Computed values

According to r2SCAN+rVV10, MgCdZn$_{2}$S$_{4}$ (No. 7) has a calculated band-gap energy of 2.70 eV.
According to r2SCAN+rVV10, Sc3Ge4 (Cmcm) has a heat of formation of -0.77 eV/atom.
According to r2SCAN, Rb$_{2}$Cr$_{2}$O$_{7}$ (rubidium dichromate) (No. 15) has a magnetic moment of 0.00 μB/atom.
According to HSE06, monazite-type BiPO4 (P21/c) has a calculated band-gap energy of 5.34 eV. In the lab, it shows a band gap of 4.49 eV (powder, diffuse reflectance).
According to a hydrogen-like model (on r2SCAN+rVV10's band mass), interstitial H in CuHg2InSe4 (Cm) (remark: a hydrogen-like estimate) has a deepest defect transition level, from the nearer of the VBM and CBM of 0.01 eV and a donor ionization energy of 0.01 eV.
According to vdW-DF-cx, Ba$_{2}$CuZn (No. 194) has a magnetic moment of 0.00 μB/atom.
At the r2SCAN+U level, KV3O7 (Pmmn) shows an elastic shear modulus of 25 GPa and an elastic modulus of 59 GPa.
According to r2SCAN, Zr$_{5}$In$_{2}$C$_{3}$ (No. 166) has a bulk modulus of 138 GPa.
According to r2SCAN+U, Sr$_{4}$Cu$_{2}$O$_{7}$ (No. 14) has a ρ of 5.43 g/cm3 and a formation energy ΔE$_{cp}$ relative to the most competing phases of -1 meV atom⁻¹.
At the r2SCAN level, Co$_{3}$Ga (No. 225) shows a magnetic moment of 1.25 μB/atom.
According to HSE06, beta-zinc orthophosphate has a calculated band-gap energy of 5.51 eV.
At the r2SCAN level, D022 TaPd$_{3}$ shows an elastic shear modulus of 92 GPa and an elastic modulus of 245 GPa.
According to PBEsol, the (01$\bar{1}$2) surface of NiCu$_{2}$ (No. 164) (non-spin-polarized) has a work function of 4.83 eV.
At the r2SCAN level, Cu16Fe8Si7PSe32 (C2) shows a ρ of 5.19 g/cm3, a formation energy ΔE$_{cp}$ relative to the most competing phases of 54 meV atom⁻¹, a cohesive energy per atom of 3.73 eV/atom and a DOS at the Fermi level of 0.00 per eV per atom.
According to r2SCAN+rVV10, Cs$_{2}$AgScCl$_{6}$ (No. 225) has a ρ of 3.75 g/cm3, a formation energy ΔE$_{cp}$ relative to the most competing phases of -20 meV atom⁻¹ and a cohesive energy per atom of 3.86 eV/atom.
According to r2SCAN+rVV10, a neutral missing Cd atom (VCd) in Mg$_{2}$HgCdS$_{4}$ (No. 121) (Cd-rich chemical potentials) has a formation enthalpy of 4.06 eV.
At the r2SCAN level, MnFeB$_{3}$ (No. 63) shows an elastic shear modulus of 170 GPa and an elastic modulus of 408 GPa.
At the r2SCAN+rVV10 level, KYTe$_{2}$ (No. 166) shows an elastic shear modulus of 20 GPa and an elastic modulus of 51 GPa.
According to MS2, ZnBeGe$_{2}$N$_{4}$ (No. 82) has a ρ of 5.60 g/cm3.
At the r2SCAN+rVV10 level, SrCe$_{2}$Cu$_{4}$Ge$_{4}$ (No. 71) shows a γ (most stable face and termination) of 1.15 J/m^2.
According to r2SCAN+rVV10, a (011)-oriented NbAgCs₂Se₄ surface (Fddd, no. 70) has a surface energy per unit area of 0.21 J/m^2.
At the r2SCAN level, Fe$_{6}$Ga$_{2}$B (No. 123) shows a ρ of 7.63 g/cm3, a formation energy ΔE$_{cp}$ relative to the most competing phases of 146 meV atom⁻¹, a cohesive energy per atom of 4.45 eV/atom and a DOS at the Fermi level of 0.61 per eV per atom.
At the HSE06 level, Zn2Si2AsP3 (C2) shows a calculated smallest valence-to-conduction band separation at the same k-point of 1.90 eV and a calculated E$_{g}$ (with SOC) of 1.88 eV.
At the r2SCAN level, the (12$\bar{3}$2) surface of Sr$_{4}$RuO$_{6}$ (No. 167) shows a surface energy per unit area of 1.11 J/m^2.
According to r2SCAN, Y$_{2}$FeGe$_{4}$ (No. 4) has a magnetic moment of 0.00 μB/atom.
According to r2SCAN+U, the (10-14) surface of calcite-type VBO3 (R-3c) has an E$_{ad}$ of H$_{2}$O on a metal(loid) cation of -1.27 eV, an E$_{ad}$ of CO on a metal(loid) cation of -0.78 eV and an adsorption energy difference (CO minus H$_{2}$O) at a metal or metalloid cation site of 0.49 eV.
At the r2SCAN+rVV10 level, Zn5Se4S (R3m) shows a ρ of 5.14 g/cm3, a formation energy ΔE$_{cp}$ relative to the most competing phases of 8 meV atom⁻¹ and a cohesive energy per atom of 3.08 eV/atom.
According to r2SCAN, Mn16Rh15GaSi16 (Cm) has a heat of formation of -0.67 eV/atom.
At the r2SCAN level, the (101) surface of Ti2VPt5 (Ibam) shows a surface energy per unit area of 1.95 J/m^2.
According to r2SCAN+rVV10, ScRhSi2 (Pnma) has a calculated band-gap energy of 0.00 eV.
According to vdW-DF-cx, Sr$_{2}$Ge (distrontium germanide) (No. 62) has a magnetic moment of 0.00 μB/atom.
At the r2SCAN level, an interstitial Ni atom (Ni$_{\mathrm{i}}$) in Y$_{2}$(CN$_{2}$)$_{3}$ (yttrium carbodiimide) (No. 12) shows a binding energy for single-Ni insertion of -2.11 eV, a ΔV$_{rel}$(Ni_i) of 5.6 Å^3 and a difference in total cell magnetic moment (with minus without one interstitial Ni atom) of 0.00 Bohr magnetons.